Task: estimate the rigid-ion Morse (force field) result for Al2GeSiO7 (Cm) (+1% biaxial strain in the (001) plane).
Answer: volume per atom 10.4 Å³ per atom

Task: estimate the SevenNet-l3i5 (machine-learned potential) result for trigonal Zr10AlIn6Sn (P-31m).
Answer: volume per atom 22.3 Å³ per atom

Q: What does vdW-DF-C09 give for hexagonal La2O3 (P-3m1) (at 9 GPa)?
A: The volume per atom is 15.0 Å³ per atom.
In experiments on La2O3 (Ia-3) at ambient pressure, the volume is 18.62 Å³/atom (diffraction).

Q: What does rigid-ion Morse (force field) give for orthorhombic Mg5ZnO6 (Cmmm) (at 12 GPa)?
A: The volume per atom is 8.9 Å³ per atom.

Task: estimate the MS2 result for half-Heusler ZrPdSn.
Answer: volume per atom 21.1 Å³ per atom
Experiment gives it a volume of 21.05 Å³/atom (diffraction).

Q: What does DFT (PBEsol) give for HfZrTiN3 (C2)?
A: The volume per atom is 10.9 Å³ per atom.

Task: estimate the GFN1-xTB (tight binding) result for willemite-II Si3N4 (+1.5% uniaxial strain along [001]).
Answer: volume per atom 10.5 Å³ per atom
In experiments on unstrained Si3N4 (P63/m), the volume is 10.40 Å³/atom (295 K, diffraction).

Task: estimate the rigid-ion Morse (force field) result for trigonal ordered Mg0.5Zn0.5O (P3m1) (-0.8% uniaxial strain along [0001]).
Answer: volume per atom 11.8 Å³ per atom

Task: estimate the MACE-MPA-0 (machine-learned potential) result for orthorhombic SrSc2NbO6 (Pmc2_1).
Answer: volume per atom 12.3 Å³ per atom

Task: estimate the GFN1-xTB (tight binding) result for monoclinic NbTi3O8 (P2/m).
Answer: volume per atom 9.5 Å³ per atom

Task: estimate the MACE-MPA-0+D3(BJ) (machine-learned potential) result for Y2CdSe4 (P3m1) (P3m1 order with 75% unlike pairs).
Answer: volume per atom 33.0 Å³ per atom

Q: What does DFT (PBE) give for spinel CoRh2O4?
A: The volume per atom is 11.2 Å³ per atom.